Computed values

Formula  Space group  Case  Functional  Remark  Result  measured
rock-salt YN  Fm-3m  (001) surface, 12.3 Å film  PBEsol  -  ionization energy 3.29 eV  -
monoclinic Cd$_3$S$_3$Se$_2$Zn$_2$  No. 8  neutral cadmium vacancy (site 1 of 3), supercell of 30 atoms  r2SCAN+D3(BJ)  doubtful: the moment doesn't fit the electron count, so bands are partly filled on this k-mesh  total spin moment per cell 0.844 Bohr magnetons; largest atomic spin magnetic moment 0.121 Bohr magnetons  -
hexagonal N$_2$TiZr  No. 187  -  PBEsol  -  formation energy per atom -1.83 eV atom⁻¹  -
monoclinic zirconium titanate  No. 11  -  PBEsol  -  cell length a 6.176 angstrom; unit-cell parameter b 3.623 angstrom; lattice constant c 6.686 angstrom; mass per unit volume 4.954 g/cc; mean NN distance 1.905 angstrom; ∠(a, c) of the conventional cell 114.5 deg  ZrTiO4 (orthorhombic, Pbcn): density 5.06 g/cm³
orthorhombic CN$_4$Si$_2$  No. 41  -  PBE  -  calculated largest eigenvalue gap in the neighborhood of the Fermi level 4.412 eV; calculated occupied-unoccupied gap 4.412 eV  -
trigonal Co$_2$Rh (10$\bar{1}$0)  No. 164  6.8 Å thick film  PBE  -  mean NN distance 2.438 angstrom; vertical distance between the film's topmost and bottommost nuclei 5.517 angstrom; shortest interatomic distance d$_{min}$ 2.344 angstrom  -
rhombohedral dithallium oxide  No. 166  2D sheet, 2 layers thick  PET-OMat-S+D3(BJ) (machine-learned potential)  -  cleavage energy 0.40 J/m²  -
zinc-blende ZnS  F-43m  (110) surface, 7.7 Å film  r2SCAN  -  EA 3.33 eV  electron affinity 3.8 eV ((110) face, photoemission ionisation energy minus band gap)
orthorhombic IrO$_3$Sr  No. 63  neutral oxygen vacancy (4-fold site), 30-atom simulation cell, with respect to the elemental phases  r2SCAN+rVV10  doubtful: it includes the strain energy of another functional's geometry  E$_f$ 4.04 eV  -
rhombohedral CN$_3$Zr$_4$  No. 166  oxygen substituting for nitrogen (site 2 of 2), dopant: O, 16.7%  AM05  -  electronic DOS in a window of about ±0.4 eV centered on the Fermi energy 0.320 states/eV per atom  -
orthorhombic Si$_4$TaTi  No. 22  neutral titanium antisite on the tantalum site, 36-atom simulation cell, with respect to the elemental phases  PET-OMat-S (machine-learned potential)  -  E$_f$ -0.22 eV  -
orthorhombic titanium monosilicide (010)  No. 65  8.4 Å thick film  PET-OMat-S (machine-learned potential)  -  surface energy σ 1.03 J/m²  -
rhombohedral CoRh (11$\bar{2}$0)  No. 166  6.5 Å thick film  PBEsol  -  net magnetic moment μ 1.20 μB per atom  -
RuAl2Co  Fm-3m  (110) surface, 6.2 Å film  MACE-MPA-0 (machine-learned potential)  -  surface energy σ 2.18 J/m²  -
monoclinic GeMoSi$_5$W$_2$ (010)  No. 8  6.8 Å thick film  r2SCAN  -  workfunction 4.31 eV  -
ZrHf3O8  C2/m  -  optB88-vdW  -  cell volume per atom 12.8 Å^3/atom  -